At the DFT (PBEsol) level, Zn3Cd2MgO6 [Cm] (+3.6% biaxial strain in the (100) plane) shows a calculated Eg (direct) of 0.435 eV.
At the GW (G0W0 from PBE) level, TiZrHf2O8 [P-4m2] (+2.4% biaxial strain in the (001) plane) shows a calculated Eg (direct) of 4.260 eV.
At the DFT (PBEsol) level, rocksalt barium telluride [Fm-3m] (-4.5% uniaxial strain along [111]) shows a calculated Eg (direct) of 1.656 eV.
At the PBE0@PBE level, Mg2STe [P3m1] (+2% biaxial strain in the (11-20) plane) shows a calculated Eg (direct) of 2.785 eV.
According to hybrid DFT (HSE06), Al2InAs2Sb [Imm2] has a calculated Eg (direct) of 1.081 eV.
According to DFT (PBEsol), LuGaO3 [P63/mmc] (+1% biaxial strain in the (0001) plane, other dimensions held) has a calculated Eg (direct) of 2.837 eV.
According to revTPSS, a sheet of GeSb2S4 (remark: doubtful: the gap is so narrow that the bands may be crossed or inverted) has a calculated Eg (direct) of 0.363 eV.
At the GW (G0W0 from PBEsol) level, B6N5P [R3] (-3.6% biaxial strain in the (0001) plane) shows a calculated Eg (direct) of 4.628 eV.
According to PBE+D3(BJ), tungsten diselenide [P63/mmc] (on the lattice of WS2) has a calculated Eg (direct) of 1.213 eV. Experimentally, unstrained WSe2 (P63/mmc) has a smallest direct gap of 1.69 eV (0 K, reflectance of the A exciton).
According to r2SCAN0, ScLiSTe [Pmm2] (-3% biaxial strain in the (001) plane) (remark: doubtful: the step to a band edge, which was taken from another method's bands, may not hold here) has a calculated Eg (direct) of 1.567 eV.
At the HSE06@PBE level, Al2GaN3 [Cm] (-3.6% uniaxial strain along [100]) shows a calculated Eg (direct) of 4.483 eV. Measurements on Al2GaN3 (alloy, P63mc) find a band gap of 4.87 eV (film, optical transmittance and reflectance).
According to DFT (PBE), NbTaAsP [Pc] (+1.6% biaxial strain in the (010) plane, other dimensions held) (remark: doubtful: the gap is so narrow that the bands may be crossed or inverted) has a calculated Eg (direct) of 0.112 eV.
At the DFT-LDA level, CuAgO [Cmme] (+3.6% uniaxial strain along [001]) (remark: doubtful: it relaxed to a cell whose proportions differ from the given one's by over 8%) shows a calculated Eg (direct) of 0.240 eV.
According to DFT (PBE), ZrBa2Si2O8 [P4bm] has a calculated Eg (direct) of 4.575 eV.
At the HSE06@PBE level, Al3YN4 [Pm] shows a calculated Eg (direct) of 4.265 eV.
According to HSE06@PBE, Mg2N2O7 [C2/m] has a calculated Eg (direct) of 1.944 eV.
According to GW (G0W0 from PBE), B3PAs2 [Imm2] has a calculated Eg (direct) of 2.496 eV.
According to DFT (PBEsol), CaBaF4 [R-3m] (on the lattice of SrCaF4) has a calculated Eg (direct) of 7.060 eV.
According to r2SCAN+D3(BJ), TiCd2SiO6 [Fm-3m] (on the lattice of Ca2TiSiO6) has a calculated Eg (direct) of 1.292 eV.
At the hybrid DFT (HSE06) level, wolframite-type ScTaO4 [P2/c] (-4.5% biaxial strain in the (001) plane, other dimensions held) shows a calculated Eg (direct) of 5.795 eV.
At the hybrid DFT (HSE06) level, Al2NP [P-4m2] shows a calculated Eg (direct) of 2.550 eV.
At the hybrid DFT (HSE06) level, beta-germanium nitride (-1.5% biaxial strain in the (0001) plane) shows a calculated Eg (direct) of 3.541 eV.
At the HSE06@PBE level, PtH4 [I41md] shows a calculated Eg (direct) of 3.629 eV.
According to HSE06@PBE, Cd2SSe [P-4m2] (-3% biaxial strain in the (001) plane) has a calculated Eg (direct) of 1.571 eV.